Calculated properties

[mTASK] Be12Pd (I4/mmm): density of states within about 0.4 eV of the Fermi energy = 0.133 states/eV per atom
[LDA] Cs4TlBi3 (Pmm2): density of states within about 0.4 eV of the Fermi energy = 0.458 states/eV per atom
[r2SCAN+D3(BJ)-ATM] tetragonal Mg4Sc3Ag (P4/mmm, no. 123), Cd-on-Sc substitution (14-fold site), 1 in every 12 substituted: density of states within about 0.4 eV of the Fermi energy = 0.721 states/eV per atom
[PBEsol] hexagonal MgHfPd2 (P6_3/mmc, no. 194), neutral Pd-on-Mg antisite, supercell of 32 atoms: density of states within about 0.4 eV of the Fermi energy = 0.542 states/eV per atom
[r²SCAN] V2SnO6 (P-31m), neutral Li interstitial, 27-atom cell: density of states within about 0.4 eV of the Fermi energy = 0.362 states/eV per atom, near-EF spin polarization = 99.77 %, cell spin magnetic moment = 7 μB, maximum local spin moment = 0.981 μB
[r²SCAN] tetragonal ZrTiN2 (P4mm, no. 99), C-on-N substitution (site 1 of 8), x_C = 12.5%: density of states within about 0.4 eV of the Fermi energy = 0.397 states/eV per atom
[optB88-vdW] mitrofanovite Pt3Te4 (R-3m, no. 166): density of states within about 0.4 eV of the Fermi energy = 0.344 states/eV per atom
[PBEsol] cubic YB6 (Pm-3m, no. 221), Sc-on-Y substitution, 1 in every 4 substituted: density of states within about 0.4 eV of the Fermi energy = 0.134 states/eV per atom
[r2SCAN+rVV10] cubic TaRuCoGa (F-43m, no. 216): density of states within about 0.4 eV of the Fermi energy = 0.363 states/eV per atom, near-EF spin polarization = 92.37 %, maximum local spin moment = 1.142 μB
[r2SCAN+SOC] orthorhombic ScNbB3 (Cmcm, no. 63): density of states within about 0.4 eV of the Fermi energy = 0.277 states/eV per atom
[HSE06] orthorhombic Hf4IrZn3 (Pmmm, no. 47), neutral Hf vacancy (next to 6 Hf, 4 Ir and 4 Zn), supercell of 32 atoms: density of states within about 0.4 eV of the Fermi energy = 0.370 states/eV per atom
[LDA] Ca2FeReO6 (P21/c) (remark: doubtful): density of states within about 0.4 eV of the Fermi energy = 0.430 states/eV per atom, near-EF spin polarization = -62.11 %, maximum local spin moment = 3.491 μB [measured: ordered moment = 4.2 μB (monoclinic double perovskite, low-temperature phase 2, for Fe, 2 K, neutron powder diffraction)]
[HISS] trigonal Au4AgCu2Sn5 (P3m1, no. 156), neutral Sn vacancy (site 4 of 5), supercell of 36 atoms (remark: doubtful): density of states within about 0.4 eV of the Fermi energy = 0.299 states/eV per atom
[PBEsol] ScHfIr2 (P4/mmm) (remark: doubtful): density of states within about 0.4 eV of the Fermi energy = 0.493 states/eV per atom
[r2SCAN+SOC] cubic LaYAuZn (F-43m, no. 216), neutral Au-on-Zn antisite, supercell of 32 atoms: density of states within about 0.4 eV of the Fermi energy = 0.752 states/eV per atom
[SOGGA] monoclinic Pt4Au8GaSn11 (C2, no. 5): density of states within about 0.4 eV of the Fermi energy = 0.394 states/eV per atom
[vdW-DF2] Mg5CuZn4 (P4/mmm), neutral Zn vacancy (8-fold site), 40-atom cell: density of states within about 0.4 eV of the Fermi energy = 0.317 states/eV per atom
[HSE06] monoclinic NiPtTe10 (C2/m, no. 12): density of states within about 0.4 eV of the Fermi energy = 0.297 states/eV per atom
[optPBE-vdW] Hf2TiNbSi8 (C222): density of states within about 0.4 eV of the Fermi energy = 0.278 states/eV per atom
[HSE06] Ca2RhPt3 (R-3m), neutral Ca vacancy, 24-atom cell: density of states within about 0.4 eV of the Fermi energy = 0.344 states/eV per atom
[HSE06+D3(BJ)] trigonal Hf2Ti2SSe7 (P3m1, no. 156), neutral Ti-on-Hf antisite (next to 3 S and 3 Se), supercell of 36 atoms: density of states within about 0.4 eV of the Fermi energy = 0.068 states/eV per atom
[r²SCAN] trigonal NiCu3Al2 (P3m1, no. 156), Pt-on-Ni substitution (next to 6 Cu and 6 Ni), x_Pt = 16.7%: density of states within about 0.4 eV of the Fermi energy = 0.440 states/eV per atom, near-EF spin polarization = -9.64 %
[HSE06] trigonal Ru5Rh3Pt2 (P3m1, no. 156), Cu-on-Rh substitution (site 3 of 3), x_Cu = 16.7%: density of states within about 0.4 eV of the Fermi energy = 0.825 states/eV per atom
[N12] hexagonal YNiP (P6_3/mmc, no. 194), neutral P-on-Ni antisite, supercell of 36 atoms: density of states within about 0.4 eV of the Fermi energy = 0.513 states/eV per atom
[PBEsol] monoclinic FeTeSe (P2/m, no. 10): density of states within about 0.4 eV of the Fermi energy = 0.429 states/eV per atom
[AM05] tetragonal InBi (P4/nmm, no. 129), Si-on-Bi substitution, x_Si = 12.5%: density of states within about 0.4 eV of the Fermi energy = 0.429 states/eV per atom
[AM05] TiAg2 (P4/nmm): density of states within about 0.4 eV of the Fermi energy = 0.534 states/eV per atom
[HSEsol] alpha-Ta: density of states within about 0.4 eV of the Fermi energy = 1.082 states/eV per atom
[HSE06] tetragonal Sr2MgRh4Ge3 (P-4m2, no. 115): density of states within about 0.4 eV of the Fermi energy = 0.330 states/eV per atom
[EV93] WMo2Al8 (C2/m), Hg substituting for Al (next to 8 Al, 3 Mo and 1 W), 1 in 24: density of states within about 0.4 eV of the Fermi energy = 0.285 states/eV per atom
[PBEsol] orthorhombic SnSi7C2Ge6 (Imm2, no. 44), neutral Cu interstitial defect, supercell of 32 atoms: density of states within about 0.4 eV of the Fermi energy = 0.218 states/eV per atom
[HSE06] monoclinic IrPd3Ni4Si8 (Cm, no. 8), neutral C interstitial defect, supercell of 32 atoms: density of states within about 0.4 eV of the Fermi energy = 0.210 states/eV per atom